| Crystal | Symmetry | Functional | V/N [Å³ per atom] | observed |
|---|---|---|---|---|
| MnCoSi2 | C2/m, monoclinic | MACE-MPA-0 (machine-learned potential) | 10.4 | - |
| Sc6Zn6SnSi2 | C2/m, monoclinic | DFT-r2SCAN | 17.8 | - |
| Zr2In | P6_3/mmc, hexagonal | r²SCAN+rVV10+SOC | 22.1 | - |
| MgY2Sc | P4/mmm, tetragonal | PET-MAD-S 1.6 (machine-learned potential) | 28.6 | - |
| TaMnCo2 | Fm-3m, cubic | DFT-HSE06 | 13.6 | - |
| Ca2Mg2SiGe | Imma | SevenNet-0 (machine-learned potential) | 23.6 | - |
| In6NP3As2 | Cm | DFT-r2SCAN | 24.7 | - |
| SnPb2CdS4 | P4/mmm, tetragonal | PET-MAD-S 1.6 (machine-learned potential) | 24.8 | - |
| Co10Ni3Pt3 | Imm2, orthorhombic | DFT-PBEsol | 11.4 | - |
| V5S4 | I4/m, tetragonal | DFT-r2SCAN | 14.0 | volume 14.47 Å³/atom (diffraction) |
| PdCuSn2 | P-3m1, trigonal | MACE-MPA-0 (machine-learned potential) | 20.1 | - |
| ordered ZnSe0.5Te0.5 | I-42d, tetragonal | r²SCAN+rVV10 | 25.1 | - |
| In2O3 | R-3, rhombohedral | DFT-PBEsol | 13.5 | In2O3 (R-3c): volume 12.61 Å³/atom (diffraction) |
| BaCa3Sb2O | I4mm | MACE-MPA-0 (machine-learned potential) | 28.7 | - |
| TiCoNi2Si2 | P2_1/m, monoclinic | DFT-r2SCAN | 11.8 | - |
| CdBe2HgTe4 | I-42m, tetragonal | PET-MAD-S 1.6 (machine-learned potential) | 28.4 | - |